Calculations on the (010) surface plane of TiVSi$_4$ (space group No. 38) (film thickness 6.9 Å) with optB88-vdW (remark: doubtful: it includes the strain energy of another functional's geometry) yield a surface energy of 1.82 J/m2.
As measured, Ta2O5 (phase not stated) has a band gap of 4.0 eV (n-type). Calculations on a fluorine substitutional on oxygen (site 1 of 3) in Ta$_2$O$_5$ (space group No. 10) (1-in-20 replacement) with GGA-PBEsol yield a calculated largest energy gap near the Fermi level of 2.135 eV and a calculated HOMO-LUMO energy gap ΔE$_{HL}$ of 0.000 eV.
With PET-OMat-S (machine-learned potential), we obtain for the (11$\bar{2}$0) surface plane of Bh-ordered CoPt (film thickness 8.0 Å) a surface energy of 2.24 J/m2.
Calculations on LaGe$_2$NbO$_8$ (space group No. 119) with r²SCAN yield a Voigt–Reuss–Hill shear modulus of 63.08 GPa, a Hill Young's modulus E$_H$ of 169.2 GPa, an elastic modulus C$_{11}$ of 310.4 GPa, an elastic modulus C$_{12}$ of 60.74 GPa, an elastic modulus C$_{13}$ of 120.8 GPa and an elastic modulus C$_{33}$ of 407.8 GPa.
Calculations on a sheet of Zn3SiGe2Cl18 with HSE06@PBE yield a calculated E$_g$ of 3.77 eV.
Calculations on a gold substitutional on magnesium in MgSn$_2$O$_3$ (space group No. 11) (1-in-4 replacement) with GGA-PBE yield a cell parameter a of 6.423 Å, a unit-cell parameter b of 4.103 Å, a c lattice constant of 8.841 Å, a ⟨d⟩ from the doped site to its 4 NNs of 2.164 Å and a relative variation of the volume per atom of 1.986 %.
With GGA-PBE, we obtain for a lead substitutional on gallium in Fe$_3$GaO$_6$ (space group No. 146) (1-in-4 replacement) a cell parameter a of 5.108 Å, a c lattice constant of 13.96 Å, a ⟨d⟩ from the doped site to its 6 NNs of 2.262 Å and a relative variation of the volume per atom of 3.402 %.
In the lab, MgAl2O4 (Fd-3m) shows a volume of 9.45 Å³/atom (diffraction). With rSCAN, we obtain for MgAl$_2$O$_4$ spinel a V/N of 9.4 A^3/atom.
Calculations on a 2D form of Bi$_3$SbTa$_4$Se$_{16}$ with WC (remark: doubtful: it includes the strain energy of another functional's geometry) yield a ΔE$_{mix}$ vs. isostructural 2D SbTaSe$_4$ and 2D BiTaSe$_4$ of 0.340 meV/atom.
Calculations on the (110) surface plane of HfTiSi$_4$ (space group No. 22) (film thickness 6.4 Å) with GGA-PBE yield a surface energy of 2.06 J/m2.
With PBE+D3(BJ), we obtain for NbWSe$_2$S$_2$ (space group No. 6) a mean separation ⟨d⟩ between selenium and its 3 closest neighbors of 2.563 Å.
With DFT-LDA, we obtain for NiBrI (space group No. 160) a max. atomic spin moment m$_s$ of 1.187 Bohr magnetons.